Calculations on NaAsS2 (P21/c) with LDA yield an a-axis lattice constant of 5.656 Å, a b-axis lattice constant of 11.028 Å, a unit-cell edge length c of 5.419 Å and a β of 92.37 degrees.
Experiment gives In2BP3O12 (P63/m) a = 8.17, c = 7.737 Å (293 K, diffraction). Calculations on hexagonal In<sub>2</sub>BP<sub>3</sub>O<sub>12</sub> (P6<sub>3</sub>/m) with PBE+D3 yield an a-axis lattice constant of 8.226 Å and a unit-cell edge length c of 7.845 Å.
When LuC2 (I4/mmm) is measured, a = 3.563, c = 5.964 Å (diffraction). Calculations on CaC2-type LuC<sub>2</sub> with LAK yield an a-axis lattice constant of 3.596 Å and a unit-cell edge length c of 6.081 Å.
In experiments on Ca2MgSi2O7 (P-421m), a = 7.843, c = 5.01 Å (melilite, 298 K, X-ray diffraction). Calculations on åkermanite (Ca<sub>2</sub>MgSi<sub>2</sub>O<sub>7</sub>) with PBE yield an a-axis lattice constant of 7.899 Å and a unit-cell edge length c of 5.051 Å.
Calculations on rhombohedral perovskite CsGeCl<sub>3</sub> with HSE06 yield an a-axis lattice constant of 7.806 Å and a unit-cell edge length c of 9.665 Å.
When AlVTe2O8 (P21/c) is measured, a = 7.935 Å (298 K, X-ray diffraction, on the paper's own axes). Calculations on monoclinic AlVTe<sub>2</sub>O<sub>8</sub> (P2<sub>1</sub>/c) with BLYP yield an a-axis lattice constant of 8.672 Å, a b-axis lattice constant of 4.942 Å, a unit-cell edge length c of 18.110 Å and a β of 111.89 degrees.
Experiment gives CrPt3 (Pm-3m) a = 3.873 Å (diffraction). Calculations on L12 CrPt<sub>3</sub> (Pm-3m) with vdW-DF2 yield an a-axis lattice constant of 4.055 Å.
As measured, NiP2 (C2/c) has a = 6.374, b = 5.616, c = 5.629 Å (single crystal, 100 K, single-crystal X-ray diffraction, on the paper's own axes). Calculations on monoclinic NiP<sub>2</sub> (C2/c) with vdW-DF2 yield an a-axis lattice constant of 6.858 Å, a b-axis lattice constant of 5.736 Å, a unit-cell edge length c of 5.774 Å and a β of 118.94 degrees.
In the lab, Co4Nb2O9 (P-3c1) shows a = 5.174, c = 14.146 Å (297 K, diffraction). Calculations on corundum-type Co<sub>4</sub>Nb<sub>2</sub>O<sub>9</sub> with r2SCAN+D3 (remark: D3 may have made this false) yield an a-axis lattice constant of 5.133 Å and a unit-cell edge length c of 14.069 Å.
Experimentally, CuGaTe2 (I-42d) has a = 6.013, c = 11.93 Å (chalcopyrite, 298 K). With PBE0, we obtain for chalcopyrite CuGaTe<sub>2</sub> (I-42d) an a-axis lattice constant of 6.059 Å and a unit-cell edge length c of 12.012 Å.
Experimentally, Sr2MgSi2O7 (P-421m) has a = 8.01, c = 5.164 Å (powder X-ray diffraction). Calculations on Sr-åkermanite (Sr2MgSi2O7) (P-421m) with vdW-DF3-opt2 yield an a-axis lattice constant of 8.023 Å and a unit-cell edge length c of 5.163 Å.
As measured, CrSb2 (Pnnm) has a = 6.027, b = 6.874, c = 3.272 Å (diffraction, on the paper's own axes). With B3LYP, we obtain for marcasite CrSb<sub>2</sub> an a-axis lattice constant of 6.222 Å, a b-axis lattice constant of 7.095 Å and a unit-cell edge length c of 3.381 Å.
Experimentally, NiF2 (P42/mnm) has a = 4.651, c = 3.084 Å (tetragonal). Calculations on rutile-type NiF<sub>2</sub> with B3LYP yield an a-axis lattice constant of 4.710 Å and a unit-cell edge length c of 3.103 Å.
When Ba3P3O10Cl (Pca21) is measured, a = 14.277, b = 5.597, c = 14.159 Å (293 K, diffraction, on the paper's own axes). With r2SCAN, we obtain for orthorhombic Ba<sub>3</sub>P<sub>3</sub>O<sub>10</sub>Cl (Pca2<sub>1</sub>) an a-axis lattice constant of 14.310 Å, a b-axis lattice constant of 5.626 Å and a unit-cell edge length c of 14.233 Å.
With optB88-vdW, we obtain for monoclinic Tl<sub>3</sub>CuNb<sub>2</sub>Se<sub>12</sub> (P2<sub>1</sub>/c) an a-axis lattice constant of 9.617 Å, a b-axis lattice constant of 13.394 Å, a unit-cell edge length c of 17.133 Å and a β of 117.66 degrees.
Experimentally, Ba4Ag3Ge20 (Pm-3n) has a = 10.84 Å (diffraction). With optB86b-vdW, we obtain for cubic Ba<sub>4</sub>Ag<sub>3</sub>Ge<sub>20</sub> (Pm-3n) an a-axis lattice constant of 10.883 Å.